DFT results

| formula | symmetry | case | theory | remark | result | expt. |
|---|---|---|---|---|---|---|
| GaAlCO | P3m1 | - | revPBE | - | compression modulus 103 GPa | - |
| ordered GaP₀.₈₇₅As₀.₁₂₅ | Cm | - | DFT (PBE) | - | volume per atom 21.2 Å^3/atom | - |
| Co2 Fe5 Ni2 Pd1 | P4/mmm | ε_[001] = -0.75%, uniaxial | DFT (PBE) | - | magnetic moment per atom 1.88 μ_B/atom | - |
| C5 Si3 Zr2 | R3m | - | PET-MAD-S 1.6 (machine-learned potential) | - | compression modulus 166 GPa | - |
| lutetium tritelluride (LuTe₃) | - | 2D sheet, using the YTe₃ cell parameters | DFT (PBE) | - | workfunction 4.83 eV | - |
| Pt1 Si4 Ti1 Zr2 | Pm | - | r2SCAN meta-GGA | - | volume per atom 16.8 Å^3/atom | - |
| silicon(IV) oxide (SiO₂) | Ima2 | biaxially strained by -1.6% in the (001) plane | non-SCC DFTB (tight binding) | - | energy difference ΔE with respect to the unstrained lattice 3.537 meV atom⁻¹; mean in-plane stress (negative in compression) -2.112 GPa | - |
| W2V2SeTe7 | P3m1 | - | MACE-MPA-0 (machine-learned potential) | doubtful: it includes the strain energy of another functional's geometry | E_form -0.24 eV per atom | - |
| S5 Se1 Sn3 | P3m1 | - | LDA (VWN) | - | calculated direct band gap 0.997 eV | - |
| NaCl-type sodium hydride | - | ε_[001] = +2.4%, uniaxial | PET-OMat-S (machine-learned potential) | - | volume per atom 14.3 Å^3/atom | unstrained NaH (Fm-3m): volume = 14.53 Å³/atom (diffraction) |
| 3C-SiC | F-43m | - | r2SCAN meta-GGA | - | calculated direct band gap 5.061 eV | smallest direct gap = 5.8 eV (3C, X5v-X1c critical point transition, assigned with band calculation, reflectivity) |
| Sb4S3SeTe2 | - | sheet | HSE06 hybrid DFT | doubtful | VBM depth below vacuum 5.44 eV | - |
| Hf1 O6 Sn2 Zr1 | P4mm | - | DFT (PBEsol) | - | hole effective mass mh* harmonically averaged over directions 0.502 m0 | - |
| In1 Sc1 Se3 | P3m1 | - | DFT-LDA | - | electron effective mass m* 0.64 m0 | - |
| Ni4Zn3Si3 | Pm | - | SevenNet-0 (machine-learned potential) | - | lowest zone-center optical phonon frequency (negative if imaginary) 65.30 cm⁻¹ | - |
| MoCoNi | I4mm | - | DFT (PBE) | - | magnetic moment per atom 0.39 μ_B/atom | - |